First-principles data

Task: estimate the hybrid DFT (HSE06) result for a (112̄0)-oriented surface of SrCu intermetallic [R3̄m] (d_slab = 4.3 Å).
Answer: theoretical energy band gap 0.0 eV

Task: estimate the DFT (PBEsol) result for Ta4Pt4Al3In [P-43m].
Answer: theoretical energy band gap 0.6 eV

Q: What does HISS give for HfTi2Ga2 [P4/mbm]?
A: The theoretical energy band gap is 0.0 eV.

Q: What does DFT (PBEsol) give for a film with its surfaces parallel to the (100) planes of NbPt₃ intermetallic (≈9 Å thick, Pt → Ni substitution at the outermost Pt sites)?
A: The theoretical energy band gap is 0.0 eV.

Task: estimate the hybrid DFT (HSE06) result for a (110)-oriented surface of scandium orthoniobate [C2/m] (d_slab = 7.4 Å).
Answer: theoretical energy band gap 5.3 eV
Measurements on bulk ScNbO4 (monoclinic wolframite-type, P2/c) find a band gap of 4.8 eV (powder, UV-vis diffuse reflectance).

Task: estimate the hybrid DFT (HSE06) result for ordered Sn₀.₄Si₀.₂Ge₀.₄ [C2/m].
Answer: theoretical energy band gap 0.0 eV

Q: What does hybrid DFT (HSE06) give for a film with its surfaces parallel to the (100) planes of ordered Hg₀.₅Zn₀.₅Se (thickness ≈ 11 Å, indexed as {10-10} in the underlying hexagonal cell)?
A: The theoretical energy band gap is 1.7 eV.

Q: What does HISS give for TiNbMoCo intermetallic [F4̄3m]?
A: The theoretical energy band gap is 0.0 eV.

Q: What does GAM give for SrCoAsO₆ [P312]?
A: The theoretical energy band gap is 0.0 eV.

Task: estimate the hybrid DFT (HSE06) result for a (112̄0)-oriented surface of yttrium gallium nitride YGaN₂ [P3m1] (d_slab = 7.0 Å).
Answer: theoretical energy band gap 2.4 eV

Q: What does hybrid DFT (HSE06) give for the copper zinc aluminum telluride Cu₂ZnAlTe₄ [Fmm2]?
A: The theoretical energy band gap is 0.0 eV.

Q: What does DFT (PBEsol) give for a (001)-oriented surface of Sr₂Pd intermetallic [Pnma] (d_slab = 4.8 Å)?
A: The theoretical energy band gap is 0.0 eV.